{"compound": "monoclinic CdAl4As2P2S", "space_group": "Pm, no. 6", "system": "biaxially strained by +1.5% in the (001) plane", "method": "MACE-MPA-0 (machine-learned potential)", "cell volume per atom [A^3/atom]": 23}
{"compound": "hexagonal Ba2AuNiSb2", "space_group": "P-6m2, no. 187", "method": "GAM", "cell volume per atom [A^3/atom]": 32}
{"compound": "Pb2Cd3SnTe6", "space_group": "P3m1", "method": "r2SCAN", "cell volume per atom [A^3/atom]": 31}
{"compound": "tetragonal TiHfIn", "space_group": "P4/nmm, no. 129", "method": "PBEsol", "cell volume per atom [A^3/atom]": 21}
{"compound": "orthorhombic Au3Cu", "space_group": "Pmmn, no. 59", "measured": "Au3Cu (Pm-3m): volume 17.07 Å³/atom (diffraction)", "method": "EAM (force field)", "cell volume per atom [A^3/atom]": 15}
{"compound": "monoclinic BaTeF6", "space_group": "C2, no. 5", "measured": "BaTeF6 (Fdd2): volume 16.11 Å³/atom (diffraction)", "method": "PBEsol", "cell volume per atom [A^3/atom]": 17}
{"compound": "orthorhombic NbNiSi3", "space_group": "Cmmm, no. 65", "system": "ε_[001] = +0.8%, uniaxial", "method": "r²SCAN+rVV10", "cell volume per atom [A^3/atom]": 14}
{"compound": "orthorhombic MgIr2Pb2", "space_group": "Pmmn, no. 59", "method": "r2SCAN", "cell volume per atom [A^3/atom]": 20}